At the HSE06 level, ZrBi₂MgO₆ (R3̄) shows a computed Eg^dir of 3.814 eV.
At the CAM-B3LYP level, CuPN₂ (I4̄2d) ((110) in-plane biaxial strain of -0.8%) shows a computed Eg^dir of 6.950 eV.
At the HSE06 level, Cu2HgGeS2Te2 (Fmm2) (on the lattice of Cu2HgSnS2Te2) (remark: doubtful) shows a computed Eg^dir of 0.600 eV.
According to DD-r²SCANH, MoInO₄F (C2/m) (under uniaxial strain of -3% in the [001] direction) has a computed Eg^dir of 7.493 eV.
According to LDA, K2GeBr4 (C2/m) (-0.5% biaxial strain in the (001) plane) has a computed Eg^dir of 2.471 eV.
At the TASK level, AlNaCs₂Cl₆ (Fm3̄m) shows a computed Eg^dir of 6.692 eV.
At the B3LYP level, 3R-MoTe₂ (R3m) (+3% equibiaxial strain in (0001), other strain components zero) shows a computed Eg^dir of 1.706 eV. In the lab, unstrained MoTe2 (P63/mmc) shows a smallest direct gap of 1.06 eV (spectroscopic ellipsometry).
According to vdW-DF-cx, Al₂AsSb (R3m) (under uniaxial strain of +0.5% in the [112̄0] direction) has a computed Eg^dir of 0.523 eV.
At the r²SCAN level, Al₃GaPAs₃ (Cm) ((010) in-plane biaxial strain of -1%) shows a computed Eg^dir of 2.046 eV.
According to HSE06+D3(BJ), HfTeH2 (R-3m) has a computed Eg^dir of 0.836 eV and a hole effective mass (harmonic mean over directions) of 0.255 m0.
At the LDA level, AlLiRbCsH₆ (P3m1) shows a computed Eg^dir of 2.192 eV.
At the DD-RSH-CAM level, SnLiCsBr₄Cl₂ (C2) (-3% equibiaxial strain in (001), other strain components zero) shows a computed Eg^dir of 5.336 eV.
According to HSE06, KF2 (R-3m) has a computed Eg^dir of 2.670 eV.
At the PBEsol+D3 level, CdInPSe (R3m) shows a computed Eg^dir of 0.382 eV.
At the PBEsol level, Cd3PbSe4 (R3m) (on the lattice of Cd3HgSe4) shows a computed Eg^dir of 1.242 eV.
According to HSE06, AlRbPH (P6₃mc) has a computed Eg^dir of 3.479 eV.
At the r²SCAN level, ThNBr (P4/nmm) (-1% biaxial strain in the (001) plane) shows a computed Eg^dir of 3.247 eV.
According to r²SCAN, Al₃P₂Sb (P3m1) (under uniaxial strain of -0.8% in the [112̄0] direction) has a computed Eg^dir of 1.137 eV.
At the PBEsol level, HgMgTe₂ (P3m1) (at 3 GPa) shows a computed Eg^dir of 0.431 eV.
At the evGW0@r²SCAN level, thiogallate-type Al₂CdSe₄ shows a computed Eg^dir of 3.656 eV. When it is measured, the band gap is 3.08 eV (13 K, optical energy gap).
At the HSE06 level, BaSe₂ (I4/mcm) (in the CaSe₂ lattice) shows a computed Eg^dir of 2.368 eV.
According to LDA, GaCdRbBr₆ (P312) (in the RbCdInBr₆ lattice) has a computed Eg^dir of 2.141 eV.
According to HSE06, PtSn₂S₃Se₃ (Cm) (+2% equibiaxial strain in (001), other strain components zero) has a computed Eg^dir of 1.808 eV.
At the HSE06 level, monoclinic Mo₂ZrO₈ (C2/c) (uniaxial ε_[001] = -2.25%, ε⊥ = 0) shows a computed Eg^dir of 4.529 eV.
At the HSE06+D3(BJ) level, AlNH₂ (P3m1) (in the GaNH₂ lattice) shows a computed Eg^dir of 6.438 eV.
At the HSE06 level, SnZn₃S₄ (I4̄2m) shows a computed Eg^dir of 2.374 eV.
According to HSE06, wurtz-stannite Cu₂MgSiS₄ ((001) in-plane biaxial strain of +1%) has a computed Eg^dir of 3.045 eV. In experiments on unstrained Cu2MgSiS4 (orthorhombic, Pmn21), the band gap is 3.2 eV.
At the HSE06 level, Zn₂Mg₂Se₃Te (Cm) shows a computed Eg^dir of 2.427 eV.
At the HISS+SOC level, BiInRb₂I₆ (R3̄) ((112̄0) in-plane biaxial strain of -2.4%) (remark: doubtful: the gap is so narrow that the bands may be crossed or inverted) shows a computed Eg^dir of 0.086 eV.
According to HSEsol, Ge₂Si (P3m1) ((0001) in-plane biaxial strain of -2.25%) has a computed Eg^dir of 1.710 eV.
According to r²SCAN, rock-salt CdS (Fm3̄m) (under uniaxial strain of -1% in the [111] direction) has a computed Eg^dir of 2.283 eV. In the lab, unstrained CdS (P63mc) shows a band gap of 2.4 eV (295 K).
According to AM05, AuS (C2/m) ((100) in-plane biaxial strain of -0.75%) has a computed Eg^dir of 1.438 eV.